First-principles data

Q: What does GGA-PBE give for a freestanding sheet of C (remark: doubtful)?
A: The work function is 4.3 eV.

Q: What does PBE+D3(BJ) give for a sheet of CuSe [P4/nmm] (1 layer)?
A: The work function is 5.6 eV.

Task: estimate the GGA-PBEsol result for a slab model of the (100) surface of ZrTiSi<sub>2</sub> (thickness: approx. 7 Å, indexing: ordered cell, substitution: Hf for outermost Ti).
Answer: work function 3.6 eV

Q: What does GGA-PBE give for a (11-20) slab of Nb<sub>3</sub>CN<sub>2</sub> [P-6m2] (6.0 Å thick film)?
A: The work function is 4.0 eV.

Task: estimate the GGA-PBE result for a (100) slab of TiNbO<sub>4</sub> [Cmmm] (6.6 Å thick film).
Answer: work function 4.6 eV

Q: What does GGA-PBEsol give for a freestanding sheet of HfSnSe<sub>2</sub>S<sub>2</sub>?
A: The work function is 6.1 eV.

Q: What does LDA give for a (001) slab of PdSe<sub>2</sub> [Pa-3] (9.5 Å thick film)?
A: The work function is 5.0 eV.
Experimentally, PdSe2 (puckered pentagonal layered, Pbca) has a work function of 4.88 eV (film, 20 layers, Kelvin probe force microscopy).

Q: What does GGA-PBE give for a (001) slab of PdNiSi<sub>2</sub> [P2<sub>1</sub>] (9.3 Å thick film)?
A: The work function is 4.5 eV.

Task: estimate the GGA-PBE result for a (10-10) slab of InTe [P6<sub>3</sub>/mmc] (7.5 Å thick film).
Answer: work function 4.6 eV

Task: estimate the GGA-PBE result for a (10-11) slab of mitrofanovite Pt<sub>3</sub>Te<sub>4</sub> (10.4 Å thick film).
Answer: work function 4.8 eV

Task: estimate the GGA-PBEsol result for the (111) surface of Ti3Ag [Pm-3m] (7.0 Å film).
Answer: work function 4.3 eV

Task: estimate the GGA-PBE result for a (11-20) slab of EuGe2-type CaSi<sub>2</sub> (5.8 Å thick film).
Answer: work function 4.0 eV

Q: What does GGA-PBEsol give for a (001) slab of NiH [Fm-3m] (5.5 Å thick film)?
A: The work function is 4.9 eV.

Task: estimate the GGA-PBEsol result for the (010) surface of Hf2CuAl3 [Cm] (6.4 Å film).
Answer: work function 4.5 eV

Q: What does GGA-PBEsol give for a (001) slab of NiAl<sub>5</sub> [P2/m] (6.5 Å thick film)?
A: The work function is 4.2 eV.

Task: estimate the LDA result for a (11-20) slab of ZrSiC<sub>2</sub> [P3m1] (8.3 Å thick film).
Answer: work function 4.2 eV